Computed values

formula, symmetry, case, theory, remark, result, measured
NbPBr, "P-6m2, #187", -, PBE+D3(BJ), -, lowest ω_opt(Γ) (< 0 if imaginary) 28.11 1/cm, -
B1 TaC, -, -, DFT (LDA), -, electronic density of states near the Fermi level (within about 0.2 eV) 0.324 states/eV per atom; average band velocity magnitude at EF 9.342 10⁵ m/s; orientationally averaged unscreened plasma frequency 8.094 eV; (ρλ)_avg over directions 7.075 10⁻¹⁶ Ω m², plasma energy = 7.9 eV (fit to optical phase data)
zinc-blende BeS, -, -, GW (G0W0@PBE), -, calculated energy band gap 4.5 eV, band gap = 5.5 eV
Sc2AlN3, "Immm, #71", +2.25% shear strain between [001] and [100], PET-OMAD-S (machine-learned potential), -, lowest ω_opt(Γ) (< 0 if imaginary) 135.0 1/cm, -
K3LiCr2O8, P-3m1, -, DFT-PBEsol, doubtful, CBM effective mass 5.16 mₑ, -
TiBiO3, "Pm-3m, #221", -, DFT (LDA), -, B0 208 GPa, -
LiCNi3, "Pm-3m, #221", -, DFT-PBE, -, magnetic moment 0.1 μB/atom, -
AuAlCl4, "C2/m, #12", -, DFT (LDA), doubtful: it includes the strain energy of another functional's geometry, heat of formation -1.3 eV per atom, -
rock-salt VC, "Fm-3m, #225", -, DFT (LDA), -, electronic density of states near the Fermi level (within about 0.2 eV) 0.530 states/eV per atom; average band velocity magnitude at EF 4.895 10⁵ m/s; Hill shear modulus 237.6 GPa; Young's modulus (Voigt–Reuss–Hill average) 580.4 GPa; C11 746.1 GPa; C12 148.4 GPa, "shear modulus = 163 GPa (polycrystal, 298 K), Young's modulus = 430 GPa (polycrystal, ultrasonic)"
K3Na3CoO4, P63mc, -, DFT-r2SCAN, -, magnetic moment 0.3 μB/atom, -
Li4NH, "I41/a, #88", -2% biaxial strain in the (100) plane, DFT-PBEsol, -, calculated min. direct gap 2.296 eV, -
Ta, Fm-3m, -, TPSS, -, electronic density of states near the Fermi level (within about 0.2 eV) 1.226 states/eV per atom; average band velocity magnitude at EF 5.532 10⁵ m/s, -
Al3AsSb2, "P3m1, #156", -2% biaxial strain in the (10-10) plane, PBE0@PBE, -, calculated min. direct gap 1.636 eV, -
cubic AlN, "F-43m, #216", -, MACE-MPA-0 (machine-learned potential), -, B0 206 GPa, "AlN (wurtzite, P63mc): bulk modulus = 220 GPa"
LiAgSe, P4/nmm, -1% biaxial strain in the (001) plane, PBE0, -, calculated min. direct gap 2.618 eV, -
V2MnRu, "P4/mmm, #123", -, DFT-PBEsol, -, volume 12 Å3/atom, -